Computed values

orthorhombic cobalt monoxide [Cmc2₁] by r²SCAN (remark: doubtful: it relaxed to a cell whose proportions differ from the given one's by over 8%) -> volume 12 Å³ per atom [expt.: CoO (Fm-3m): volume = 9.68 Å³/atom (diffraction)]
half-Heusler HfPtGe [F-43m] by PET-MAD-S 1.6 (machine-learned potential) (remark: without LO-TO splitting) -> top optical phonon 190 cm⁻¹
trigonal MgCd₃S₃Se [P3m1], at 4 GPa by optB88-vdW -> calculated smallest direct gap 1.187 eV
rhombohedral ScBiS₃ [R3c], -0.8% uniaxial strain along [1-100] by HSE -> calculated band gap 2.4 eV
rhombohedral Al₅P₂As₂Bi [R3m] by GGA-PBEsol -> lowest optical phonon at the zone centre (negative if imaginary) 32.83 cm⁻¹
cubic MnPt₇ [Fm-3m] by GGA-PBEsol (remark: not the ground state) -> bulk modulus 265 GPa
monoclinic LaBiO₂Se [P2₁/m], -3% uniaxial strain along [001] by r2SCAN+D3(BJ) -> calculated band gap 2.7 eV
orthorhombic silicon disulfide, -2.25% uniaxial strain along [010] by HSE06+D3(BJ) -> calculated smallest direct gap 4.209 eV